Calculated properties

## Rb2TeS2 [Cmc21]
HSE06 results
remark: without LO-TO splitting
highest phonon wavenumber at q = 0 (without LO–TO splitting): 359 cm⁻¹

## B₃AlP₃As [No. 38], P = 1.5 GPa
r2SCAN results
remark: without LO-TO splitting
highest phonon wavenumber at q = 0 (without LO–TO splitting): 717 cm⁻¹

## HfN [No. 194]
PET-OMAD-S (machine-learned potential) results
remark: without LO-TO splitting
highest phonon wavenumber at q = 0 (without LO–TO splitting): 634 cm⁻¹

## lonsdaleite Si, -0.75% isotropic strain within the (0001) plane
r2SCAN results
remark: without LO-TO splitting
highest phonon wavenumber at q = 0 (without LO–TO splitting): 521 cm⁻¹
measured: unstrained Si (4-layer polytype, P63/mmc): highest zone-centre phonon = 516 cm⁻¹ (powder, Raman at room temperature)

## HRhS₂ [No. 31], -2% isotropic strain within the (010) plane
HSE06+D3 results
remark: without LO-TO splitting
highest phonon wavenumber at q = 0 (without LO–TO splitting): 2672 cm⁻¹

## WRu₂Cu [No. 225]
PET-OMat-S (machine-learned potential) results
remark: without LO-TO splitting
highest phonon wavenumber at q = 0 (without LO–TO splitting): 208 cm⁻¹

## TaS [No. 194]
PBEsol results
remark: without LO-TO splitting
highest phonon wavenumber at q = 0 (without LO–TO splitting): 395 cm⁻¹

## LaYO₃ [No. 148]
r2SCAN results
remark: without LO-TO splitting
highest phonon wavenumber at q = 0 (without LO–TO splitting): 554 cm⁻¹